{"compound": "SrCrP2O7", "space_group": "P21/c, no. 14", "method": "r2SCAN+U", "volume per atom [A^3/atom]": 12.9, "experiment": "volume 12.87 Å³/atom (293 K, diffraction)"}
{"compound": "NaRu2P2", "space_group": "I4/mmm, no. 139", "method": "r2SCAN+rVV10", "volume per atom [A^3/atom]": 15.3}
{"compound": "cubic RbCuF3", "method": "r²SCAN", "volume per atom [A^3/atom]": 13.5}
{"compound": "Yb2Pt", "space_group": "Fddd, no. 70", "method": "GGA-PBE", "volume per atom [A^3/atom]": 25.1}
{"compound": "Cr2O3(AsO4)", "space_group": "P1, no. 1", "method": "r2SCAN+U", "volume per atom [A^3/atom]": 14.2}
{"compound": "Hf5Nb3Te4", "space_group": "P4mm, no. 99", "method": "r2SCAN+rVV10", "volume per atom [A^3/atom]": 23.4}
{"compound": "GdCoC", "space_group": "P42/mmc, no. 131", "method": "r²SCAN", "volume per atom [A^3/atom]": 15.7}
{"compound": "AcCoH6", "space_group": "R-3m, no. 166", "method": "r²SCAN", "volume per atom [A^3/atom]": 9.3}
{"compound": "CsRbSnI6", "space_group": "P4212, no. 90", "method": "r2SCAN+rVV10", "volume per atom [A^3/atom]": 42.8}
{"compound": "Rb4SnO4", "space_group": "P-1, no. 2", "method": "GGA-PBE", "volume per atom [A^3/atom]": 23.7, "experiment": "volume 22.45 Å³/atom (293 K, diffraction)"}
{"compound": "Na3LuF6", "space_group": "P-31c, no. 163", "method": "r²SCAN", "volume per atom [A^3/atom]": 13.8}
{"compound": "FeVMoO7", "space_group": "Pmn21, no. 31", "method": "r2SCAN+U", "volume per atom [A^3/atom]": 17.9, "experiment": "FeVMoO7 (P-1): volume 14.30 Å³/atom (153 K, diffraction)"}
{"compound": "CsK2LiSe4", "space_group": "I4/mcm", "method": "r²SCAN", "volume per atom [A^3/atom]": 35.7}
{"compound": "AlSe6Br3", "space_group": "P-1, no. 2", "method": "r2SCAN+D4", "volume per atom [A^3/atom]": 32.9}
{"compound": "Li2FeSiO4", "space_group": "Imma, no. 74", "method": "r2SCAN+U", "volume per atom [A^3/atom]": 10.7, "experiment": "Li2FeSiO4 (Pmn21): volume 10.44 Å³/atom (diffraction)"}
{"compound": "PbHfO3", "space_group": "R-3", "method": "GGA-PBE", "volume per atom [A^3/atom]": 19.1, "experiment": "PbHfO3 (Pbam): volume 14.10 Å³/atom (100 K, diffraction)"}